DFT results

Q: What does LDA give for Hg$_3$SSe$_2$ (space group No. 164)?
A: The volume per atom is 21 Å³/atom.

Task: estimate the PBEsol result for ZrVTa2Ti2C6 (space group P3m1) (-2% biaxial strain in the (0001) plane).
Answer: DOS within ~0.4 eV of E$_F$ 0.305 states/eV per atom, strain-induced change in total energy 16.18 meV/atom and average in-plane stress (tensile positive) -12.71 GPa

Experiment gives FePd (P4/mmm) an ordered moment of 3.01 μB (for Fe, extrapolated from room temperature to 0 K, by neutron diffraction).
Task: estimate the PBE result for L10 FePd (space group P4/mmm).
Answer: DOS within ~0.2 eV of E$_F$ 0.702 states/eV per atom, average electron speed at the Fermi level 4.411 10⁵ m/s, spin polarisation of the electronic states near the Fermi level -59.38 % and max. atomic spin moment m$_s$ 3.041 Bohr magnetons

Experimentally, GeS (Pnma) has a volume of 20.48 Å³/atom (diffraction).
Task: estimate the PBE result for rock-salt GeS (space group Fm-3m).
Answer: volume per atom 20 Å³/atom

Q: What does r²SCAN give for TaCrAlC (space group P-3m1) (at 15 GPa)?
A: The unit-cell edge length a is 2.917 angstrom, the lattice parameter c is 12.91 angstrom, the density is 9.492 g/cm³ and the mean NN distance is 2.175 angstrom.

Task: estimate the PBE result for AuAgSn8 (space group C222) (+0.75% biaxial strain in the (001) plane).
Answer: calculated band gap E$_g$ 0.0 eV

As measured, Ge (Fd-3m) has a volume of 22.64 Å³/atom (298 K, diffraction).
Task: estimate the r²SCAN result for simple cubic Ge (space group Pm-3m).
Answer: volume per atom 19 Å³/atom

Task: estimate the PBE0@PBE result for Li5AgO2S (space group P4/mmm) (-1.5% uniaxial strain along [100]).
Answer: calculated band gap E$_g$ 4.3 eV

Q: What does WC give for PdSi$_4$Ti$_2$Zr (space group No. 6)?
A: The DOS within ~0.2 eV of E$_F$ is 0.612 states/eV per atom.

Task: estimate the PET-OMat-S (machine-learned potential) result for Ag$_2$CuO$_2$ (space group No. 166).
Answer: softest optical mode frequency at q = 0 (negative if unstable) 50.31 cm^-1

Task: estimate the r²SCAN result for xenotime O$_4$PY (space group No. 141).
Answer: softest optical mode frequency at q = 0 (negative if unstable) 117.1 cm^-1

Q: What does r²SCAN give for IrMoPtW (space group No. 25) (uniaxially strained by -1% along [001])?
A: The volume per atom is 15 Å³/atom.